Simulation summary

crystal	symmetry	case	theory	remark	result	experiment
As<sub>4</sub>SiS<sub>8</sub>	F-43m	0.5 GPa	PET-MAD-S 1.6 (machine-learned potential)	-	average volume per atom 22.1 Å^3/atom	-
Sc<sub>2</sub>YLi<sub>3</sub>S<sub>3</sub>Te<sub>3</sub>	P31m	-1.6% biaxial strain parallel to (10-10)	DFT-r2SCAN	-	computed energy gap 1.46 eV	-
Ti<sub>2</sub>CSi	Pmc2<sub>1</sub>	-	DFT-r2SCAN	-	a 3.179 Å; b 4.707 Å; cell length c 6.317 Å; D<sub>calc</sub> 4.773 g/cm³; mean nearest-neighbor separation 2.199 Å	-
SrZn2P2	P-3m1	at 6 GPa	DFT-PBEsol	-	a 3.958 Å; cell length c 6.833 Å; D<sub>calc</sub> 5.021 g/cm³; mean nearest-neighbor separation 2.494 Å; shortest Zn–neighbor distance in the first coordination shell 2.382 Å; longest Zn–neighbour distance in the first coordination sphere 2.454 Å	SrZn2P2 (P-3m1) at ambient pressure: a = 4.1 Å (powder, Guinier X-ray diffraction)
Sc<sub>2</sub>Se<sub>2</sub>O<sub>6</sub>ClF	Pm	-	SevenNet-l3i5 (machine-learned potential)	doubtful: the cell and its end members may not have kept one structure	ΔH<sub>mix</sub> relative to ScSeO<sub>3</sub>F (P-1) and ScSeO<sub>3</sub>Cl (P-1) 40.37 meV atom⁻¹	-
HfSiC<sub>2</sub>	P6<sub>3</sub>mc	10 GPa	DFT-PBEsol	-	computed direct gap E<sub>g</sub>,dir 0.906 eV	-
MgBeCd4Se2Te4	C2	-	DFT-PBEsol	-	formation energy from the elements -0.51 eV/atom	-
Mg3Hf3Cu3ZnIn2	Imm2	-	DFT-r2SCAN	-	formation energy from the elements -0.09 eV/atom	-
Ca<sub>2</sub>BeSbBi	Cmc2<sub>1</sub>	-	DFT-PBEsol	-	formation energy from the elements -0.63 eV/atom	-
Ir<sub>3</sub>Fe	P4/mmm	-	PET-OMat-S (machine-learned potential)	-	average volume per atom 13.9 Å^3/atom	-
CaCu5-type Pt<sub>5</sub>Sr	-	+1.2% biaxial strain parallel to (10-10)	DFT-HSE06	without LO-TO splitting	highest Γ-point phonon frequency 211 1/cm	-
CoSb2-type IrN<sub>2</sub>	-	+1.2% biaxial strain parallel to (010)	DFT-PBEsol	-	lowest zone-center optical phonon frequency (negative if imaginary) 172.1 1/cm	-
InMoO4F	C2/m	+3% uniaxial strain along [001], other dimensions held	r2SCAN+rVV10	doubtful: it relaxed to a cell whose proportions differ from the given one's by over 8%	computed direct gap E<sub>g</sub>,dir 4.462 eV	-
BePbS2	Pmc21	-	r2SCAN+SOC	-	electron band mass 0.60 m0	-
SnIrSc	F-43m	-	MS2	-	electronic density of states near the Fermi level (within about 0.2 eV) 1.071 states/eV per atom; average band velocity magnitude at E<sub>F</sub> 3.491 10⁵ m/s	-
Cu3PS4	P-43m	-	DFT-r2SCAN	-	D<sub>calc</sub> 4.230 g/cm³; mean nearest-neighbor separation 2.171 Å; a 5.159 Å; P-site bond length averaged over the 4 nearest neighbours 2.105 Å	-
Ta<sub>3</sub>ZrSi<sub>3</sub>GeTe<sub>4</sub>	Cm	-	HSE12s	doubtful: it includes the strain energy of another functional's geometry	ΔH<sub>mix</sub> relative to ZrTa<sub>3</sub>Si<sub>4</sub>Te<sub>4</sub> (I4mm) and ZrTa<sub>3</sub>Ge<sub>4</sub>Te<sub>4</sub> (I4mm) 1.658 meV atom⁻¹	-
1T-PdTe<sub>2</sub>	-	-2% axial strain in the [11-20] direction	DFT-HSE06	-	computed energy gap 0.00 eV	unstrained PdTe2 (C6, P-3m1): band gap 0 eV (a metal, no gap)
SnCaRb<sub>2</sub>O<sub>4</sub>	P2/m	-	r2SCAN+D3(BJ)	-	max. Γ phonon freq. (computed cell) 528.7 1/cm	-
SnCu<sub>2</sub>Ag	I-4m2	same cell size and shape as AgCu<sub>2</sub>Al	DFT-r2SCAN	-	ρλ perpendicular to the c-axis 9.856 10⁻¹⁶ Ω m²; c-axis resistivity–mean free path product 9.842 10⁻¹⁶ Ω m²	-
Ag<sub>2</sub>RbFrTe<sub>2</sub>	P-3m1	-	HLE16	-	electron band mass 0.19 m0	-
Ta2WSiC4	P3m1	+1.6% biaxial strain in the (0001) plane, other dimensions held	DFT-r2SCAN	without LO-TO splitting	highest Γ-point phonon frequency 696 1/cm	-
NiCoScHf	Amm2	-	DFT-r2SCAN	-	electronic density of states near the Fermi level (within about 0.2 eV) 0.754 states/eV per atom; average band velocity magnitude at E<sub>F</sub> 3.147 10⁵ m/s	-
RhIr<sub>3</sub>Cr<sub>4</sub>	I4/mmm	-	LAK	doubtful: it includes the strain energy of another functional's geometry	ΔH<sub>mix</sub> relative to CrRh (P4/mmm) and CrIr (P4/mmm) -7.560 meV atom⁻¹	-
Al<sub>3</sub>GaAsSb<sub>3</sub>	R3m	+1.5% axial strain in the [1-100] direction	DFT-HSE06	-	computed direct gap E<sub>g</sub>,dir 0.763 eV	-
CdS	R3m	-	DFT-PBEsol	-	lowest zone-center optical phonon frequency (negative if imaginary) 29.65 1/cm	-
AlSb	P6<sub>3</sub>/mmc	-1% biaxial strain parallel to (0001)	rMS-RPBEl	-	average volume per atom 23.4 Å^3/atom	unstrained AlSb (F-43m): volume 28.86 Å³/atom (diffraction)
tetragonal GaAgS<sub>2</sub>	-	+3% biaxial strain parallel to (110)	DFT (LDA)	-	average volume per atom 21.2 Å^3/atom	unstrained GaAgS2 (I-42d): volume 21.15 Å³/atom (diffraction)
Ge<sub>2</sub>SiC	P3m1	-	DFT-r2SCAN	-	electronic density of states near the Fermi level (within about 0.2 eV) 0.131 states/eV per atom	-
TiZrSi	Fmmm	-	DFT-PBEsol	-	bulk modulus B 135 GPa	-
zircon-type LuPO<sub>4</sub>	-	4 GPa	DFT-r2SCAN	-	a 6.731 Å; cell length c 5.928 Å; D<sub>calc</sub> 6.675 g/cm³; mean nearest-neighbor separation 1.651 Å; shortest O–neighbor distance in the first coordination shell 1.535 Å; longest O–neighbour distance in the first coordination sphere 1.535 Å	LuPO4 (I41/amd) at ambient pressure: a = 6.783, c = 5.947 Å (diffraction), density 6.53 g/cm³
Hf<sub>5</sub>Sc	P-62m	-	vdW-DF	-	formation energy from the elements -0.02 eV/atom	-